When Ga₅AlN₆ (P31m, no. 157) is calculated with PBE0@PBE, the calculated lowest direct band-gap energy E_dir is 3.996 eV.
When neutral Zr(Hf) (site 4 of 4) in ZrHf₂N₄ (Pm, no. 6) (28-atom simulation cell, with respect to the elemental phases) is calculated with PBE, the formation energy E_f is 0.11 eV.
When Cd(In) in indium(III) arsenide (I-4m2, no. 119) (biaxial ε_∥ = -1.5% on (001), 6.25% Cd) is calculated with PBEsol, the unit-cell edge length a is 4.243 Å, the lattice parameter c is 6.175 Å, the average of the 4 shortest interatomic distances from the doping site is 2.605 Å and the change in average atomic volume is -0.182 %.
When CaCo₂As₂ (100) (I4/mmm, no. 139) (8.0 Å thin film) is calculated with LDA, the net magnetization is 0.00 μ_B/atom.
When marcasite-type RuP2 (Pnnm) is calculated with PBE, the unit-cell edge length a is 5.137 Å, the unit cell dimension b is 5.919 Å and the lattice parameter c is 2.898 Å. When it is measured, a = 5.117, b = 5.891, c = 2.871 Å (diffraction, on the paper's own axes).
When Y₂Si₃N₄O₃ (P-42₁m, no. 113) is calculated with HSE06@PBE, the calculated lowest direct band-gap energy E_dir is 4.846 eV.
We ran r²SCAN+D3(BJ) on neutral V(F) (next to 4 Ba) in t-barium tetrafluorostannate (simulation box of 24 atoms) and found that its average outward breathing displacement of the defect's nearest neighbours is 0.084 Å and its largest host-atom relaxation distance is 1.047 Å.
We ran PBEsol on Ga₂NP (11-20) (P3m1, no. 156) (5.3 Å thin film) and found that its electron affinity is 4.40 eV.